First-principles data

formula & space group & case & functional & remark & formation energy [eV/atom] & expt. \\
\hline
BaAgTeF & P4/nmm & - & DFT-PBEsol & - & -2.00 & - \\
A15 trimolybdenum silicide & No. 223 & - & DFT (r2SCAN) & - & -0.33 & formation enthalpy -113 kJ/mol \\
hexagonal Bi$_{2}$Hf$_{6}$Sn & No. 189 & - & DFT (r2SCAN) & - & -0.20 & - \\
tetragonal FeMn$_{8}$RuTi$_{10}$ & No. 139 & - & DFT-PBEsol & - & -0.35 & - \\
tetragonal Cd$_{5}$OS$_{4}$ & No. 119 & - & DFT-PBEsol & - & -0.67 & - \\
C34H24Te2 & C2/c & - & HSE06+D3(BJ) & - & 0.08 & - \\
monoclinic Al$_{5}$Pt$_{2}$Ti & No. 10 & - & DFT (LDA) & - & -0.55 & - \\
tetragonal lead orthogermanate & No. 139 & - & DFT (r2SCAN) & - & -1.44 & - \\
tetragonal CaCdLa & No. 107 & - & SevenNet-l3i5 (machine-learned potential) & doubtful: it relaxed to a cell whose proportions differ from the given one's by over 8% & -0.25 & - \\
hexagonal Ni$_{5}$Zn & No. 189 & - & MS-PBEl & doubtful: it includes the strain energy of another functional's geometry & -0.03 & - \\
rhombohedral Al$_{2}$In$_{2}$P$_{3}$Sb & No. 160 & - & hybrid DFT (HSE06) & doubtful: it includes the strain energy of another functional's geometry & -0.36 & - \\
Pb2TiO3F2 & P4/nmm & - & SevenNet-l3i5 (machine-learned potential) & - & -2.34 & - \\
Re3VS4Te4 & R3m & - & MS0 & doubtful: it includes the strain energy of another functional's geometry & -0.42 & - \\
tetragonal caesium hexafluoroaluminate & No. 139 & - & rSCAN & doubtful: it includes the strain energy of another functional's geometry & -3.33 & - \\
monoclinic Mo$_{3}$S$_{2}$Se$_{4}$Te$_{2}$W & No. 6 & - & DFT (LDA) & doubtful: it includes the strain energy of another functional's geometry & -0.65 & - \\
Zr2MoGe2Si4 & C222 & - & DFT-PBEsol & - & -0.56 & - \\
monoclinic HgO$_{7}$V$_{2}$Zn & No. 5 & ordering with C2 symmetry, 33% of pairs unlike & MS2 & doubtful: it includes the strain energy of another functional's geometry & -1.74 & - \\
Cs2AgSiBr5Cl & I4mm & - & hybrid DFT (HSE06) & - & -1.18 & - \\
orthorhombic MoN$_{2}$Ta & No. 25 & ordering with Pmm2 symmetry, 33% of pairs unlike & DFT-PBEsol & - & -0.91 & - \\
hexagonal CsPbSb & No. 186 & - & PBEsol+D3(BJ) & - & -0.30 & - \\
AuSbTe2 & Amm2 & - & DFT-PBEsol & - & -0.08 & - \\
rhombohedral Bi$_{3}$SSbTe$_{5}$ & No. 160 & - & r2SCAN+D3(BJ) & - & -0.25 & - \\
monoclinic S$_{4}$Te$_{2}$Ti$_{3}$ & No. 12 & - & optB88-vdW & - & -1.30 & - \\
trigonal MoS$_{2}$Se$_{4}$Ti$_{2}$ & No. 156 & - & rev-vdW-DF2 & - & -0.97 & - \\
trigonal CoPt$_{2}$Si$_{4}$W$_{2}$ & No. 156 & - & DFT (LDA) & - & -0.07 & - \\
rhombohedral F$_{3}$Ge$_{3}$NO$_{4}$ & No. 146 & - & optPBE-vdW & - & -1.33 & - \\
MnNi2Ga & P4/mmm & - & DFT-PBEsol & not the ground state & -0.24 & MnNi2Ga (Fm-3m): formation enthalpy -119.2 kJ/mol, or -0.3089 eV/atom (298 K, direct reaction calorimetry) \\
trigonal CrO$_{8}$RbS$_{2}$ & No. 147 & - & DFT (r2SCAN) & - & -1.90 & - \\
orthorhombic MnNi$_{3}$Pt$_{2}$ & No. 47 & - & PET-OMat-S (machine-learned potential) & - & -0.13 & - \\
trigonal Se$_{7}$TeTi$_{4}$ & No. 156 & - & HSE06+D3(BJ) & - & -1.23 & - \\
tetragonal GaMgNi$_{6}$ & No. 123 & - & AM05 & doubtful: it includes the strain energy of another functional's geometry & -0.18 & - \\
tetragonal GeRh$_{2}$SiSr & No. 129 & - & MS1 & doubtful: it includes the strain energy of another functional's geometry & -0.75 & - \\